Compound	Space group	Case	Functional	Remark	Result	experiment
hexagonal close-packed Ni	-	-	PBE	-	ν (Hill average) 0.325; polycrystalline longitudinal sound velocity 5.790 km/s; isotropic aggregate VS 2.947 km/s; elastic Debye temperature θD 443.4 K	Ni (Fm-3m): longitudinal speed of sound = 5850 m/s, transverse speed of sound = 3 km/s (approximate); Ni (fcc, Fm-3m): Poisson's ratio = 0.31 (298 K), Debye temperature = 375 K (mean value)
PbAl2HfO6	P4/mmm	-	PBE	-	CBM effective mass 0.51 m_e	-
ordered In₀.₈Al₀.₂Sb	#44	under 1 GPa pressure	PBEsol	-	a 4.542 Å; b-axis lattice constant 22.63 Å; unit cell dimension c 6.379 Å; density ρ 5.547 g/cm³; mean nearest-neighbour distance 2.741 Å; distance from indium to the closest atom in its first coordination shell 2.792 Å	-
VNbO4	I-4m2	-	PBEsol	-	formation enthalpy -2.6 eV atom⁻¹	-
LiHP2O6	R32	-	PBE+D3(BJ)	doubtful: it includes the strain energy of another functional's geometry	formation enthalpy -1.5 eV atom⁻¹	-
ZnSiN₂	#156	under 3 GPa pressure	PBE	-	ΔV/V -1.700 %	-
LuScGa₆N₈	#12	-	PET-OMat-S (machine-learned potential)	-	formation enthalpy -0.5 eV atom⁻¹	-
antifluorite Li2Se	Fm-3m	+0.5% biaxial strain in the (110) plane	PBE	-	atomic volume 18 Å3/atom	unstrained Li2Se (Fm-3m): volume = 18.05 Å³/atom (diffraction)
HfSnO4	Pmma	-1.5% biaxial strain in the (100) plane	r²SCAN	-	atomic volume 20 Å3/atom	-
Sb₂SeTe₂	-	freestanding sheet, isotropic in-plane strain of +1.5%	PBEsol	-	mean nearest-neighbour distance 2.949 Å; geometric thickness (center to center of the outermost atoms) 7.114 Å; distance from selenium to the closest atom in its first coordination shell 2.818 Å; d_max from Se to its first coordination shell 2.818 Å	-
HfW₃Mo₂N₆	#164	under 4 GPa pressure	LDA	-	near-Fermi-level density of states (DOS, window half-width ≈ 0.4 eV) 0.378 states/eV per atom	-
B2 CoGa	#221	-	PBE	-	near-Fermi-level density of states (DOS, window half-width ≈ 0.2 eV) 0.631 states/eV per atom; ⟨vF⟩ 2.637 10⁵ m/s	-
CrMnFe₂O₆	#11	-	PBE+U	-	magnetic moment per atom 0.1 Bohr magnetons per atom	-
MnCo₂Zn₇O₁₀	#156	-	PBE+U	-	a 3.303 Å; unit cell dimension c 26.61 Å	-
TiSiO4	I41md	-	PBE	without LO-TO splitting	ω_max(Γ) 849 cm⁻¹	-
WSSe	-	freestanding sheet, +3% in-plane uniaxial strain perpendicular to the shortest lattice vector	PBE0@PBE	-	electron affinity (EA) 3.2 eV	-